Computed values

With LDA, we obtain for a sheet of Ti2Sn2S7Se (+3.2% uniaxial strain along a shortest lattice vector, other dimensions held) a computed VBM–CBM gap of 0.00 eV.
Calculations on post-perovskite magnesium metagermanate with HSE06@PBE yield a computed VBM–CBM gap of 4.52 eV. Experiment gives MgGeO3 (Pbca) an optical gap of 5.68 eV (polycrystal, 295 K, diffuse reflectance).
With PBEsol, we obtain for rhombohedral O$_{8}$Si$_{3}$Ti in R$\bar{3}$m (R$\bar{3}$m atomic arrangement with 50% mixed pairs) a computed VBM–CBM gap of 4.23 eV.
With revPBE, we obtain for hexagonal In$_{2}$O$_{5}$Zn$_{2}$ in P6$_{3}$/mmc a computed VBM–CBM gap of 0.91 eV. In the lab, In2O5Zn2 (phase not stated) shows a band gap of 2.8 eV (n-type conducting).
With HSE03, we obtain for tetragonal N$_{2}$STh$_{2}$ in I4/mmm a computed VBM–CBM gap of 2.58 eV.
Calculations on tetragonal titanium orthosilicate (TiSiO$_{4}$) in P4$_{1}$22 with r2SCAN yield a computed VBM–CBM gap of 4.11 eV.
With HSE06, we obtain for L21 AlFe$_{2}$Ta a computed VBM–CBM gap of 1.79 eV.
Calculations on Zn2SeTe in R3m (+2% uniaxial strain along [0001]) with HSE06@PBE yield a computed VBM–CBM gap of 1.28 eV. When unstrained ZnSe0.5Te0.5 (alloy, F-43m) is measured, the band gap is 2.3 eV.
With r2SCAN, we obtain for InGaAlN3 in P63mc a computed VBM–CBM gap of 1.33 eV.
With revPBE, we obtain for Li2SrTaNbSe7 in Cmmm a computed VBM–CBM gap of 0.00 eV.
With PBE0, we obtain for monoclinic calcium orthogermanate (Ca$_{2}$GeO$_{4}$) in P2$_{1}$/c (using the Ca$_{2}$SiO$_{4}$ cell parameters) a computed VBM–CBM gap of 6.69 eV.
Calculations on 1T-HfSe2 in P-3m1 with HSEsol yield a computed VBM–CBM gap of 0.86 eV. Measurements on HfSe2 (P-3m1) find a band gap of 1.13 eV (n-type).
With LDA, we obtain for rhombohedral CHfNNb in R3m (under uniaxial strain of +3% in the [1$\bar{1}$00] direction) a computed VBM–CBM gap of 0.00 eV.
Calculations on triclinic AgGaSSe in P1 (P1 atomic arrangement with 67% mixed pairs) with r2SCAN yield a computed VBM–CBM gap of 0.93 eV. As measured, AgGaSSe (alloy, I-42d) has a band gap of 2.33 eV (nanostructure, UV-vis absorption edge extrapolation).
With optB88-vdW, we obtain for Pt4S3Se5 in P3m1 (P3m1 order with 25% unlike pairs) a computed VBM–CBM gap of 0.00 eV.
With r2SCAN, we obtain for triclinic AsCd$_{2}$P$_{3}$Sn$_{2}$ in P1 a computed VBM–CBM gap of 0.56 eV.
Calculations on orthorhombic Cu$_{4}$Pt in Immm ((001) biaxial strain, ε = +2.4%) with WC yield a computed VBM–CBM gap of 0.00 eV.
With HSE06, we obtain for orthorhombic bismuth niobate (BiNbO$_{4}$) in Pnna (under +4.5% shear between [100] and [010]) (remark: doubtful: the step to a band edge, which was taken from another method's bands, may not hold here) a computed VBM–CBM gap of 4.31 eV. As measured, BiNbO4 (Pnna) has an optical gap of 3.08 eV (at an unstated temperature, by diffuse reflectance, on a polycrystal).
With PBEsol0, we obtain for rocksalt lithium iodide a computed VBM–CBM gap of 5.92 eV. In experiments on it, the band gap is 5.9 eV.
Calculations on monoclinic HfO$_{6}$Sr$_{2}$Zr in P2$_{1}$/c with PBEsol yield a computed VBM–CBM gap of 3.85 eV.
With PBE+D3(BJ), we obtain for trigonal ordered SnS$_{0.5}$Se$_{1.5}$ in P$\bar{3}$m1 (P$\bar{3}$m1 atomic arrangement with 25% mixed pairs) a computed VBM–CBM gap of 0.45 eV.
Calculations on cubic Nb$_{3}$Sb in Pm$\bar{3}$n (under uniaxial strain of +2% in the [110] direction) with RPBE yield a computed VBM–CBM gap of 0.00 eV. Measurements on unstrained Nb3Sb (A15, Pm-3n) find a band gap of 0 eV (a metal, no gap).
With optB88-vdW, we obtain for orthorhombic chromium trioxide (CrO$_{3}$) in Ama2 a computed VBM–CBM gap of 1.80 eV. Experiment gives it an optical gap of 2.0 eV.
Calculations on rhombohedral Pb$_{7}$S$_{4}$Se$_{3}$ in R$\bar{3}$m with PBEsol yield a computed VBM–CBM gap of 0.17 eV.
With HSE06@PBE, we obtain for GeSiN2O in Cm a computed VBM–CBM gap of 5.15 eV.
With vdW-DF-cx, we obtain for cubic BaCuH$_{3}$ in Pm$\bar{3}$m a computed VBM–CBM gap of 0.00 eV.
Calculations on cubic perovskite CaHfO3 in Pm-3m (at 4 GPa) with PBE yield a computed VBM–CBM gap of 3.69 eV.
Calculations on a sheet of VSeTe (on the lattice of MoSeTe) with HSE06 yield a computed VBM–CBM gap of 0.45 eV.
Calculations on tetragonal CaPbTe$_{2}$ in P4/mmm (biaxially strained by +2.4% in the (001) plane, cell otherwise fixed) with PBE0@PBE yield a computed VBM–CBM gap of 2.08 eV.
Calculations on MgZnO2 in P3m1 with GW (G0W0 from PBE) yield a computed VBM–CBM gap of 3.41 eV. When Mg0.5Zn0.5O (alloy) is measured, the band gap is 4.5 eV (film, metastable solid solution).
Calculations on monoclinic AgH$_{4}$O$_{4}$Sb in P2/m (using the AgH$_{4}$AsO$_{4}$ cell parameters) with MS2 yield a computed VBM–CBM gap of 1.08 eV.
Calculations on rhombohedral CdMgO$_{6}$Sn$_{2}$ in R3 (at 16 gigapascals) with HSEsol yield a computed VBM–CBM gap of 3.56 eV.